Calculations on rhombohedral perovskite KNbO3 with BLYP yield a cell volume per atom of 13.9 A^3/atom. Experiment gives KNbO3 (P4mm) a volume of 12.98 Å³/atom (diffraction). With r²SCAN, we obtain for IrRh [#59] a cell volume per atom of 13.9 A^3/atom.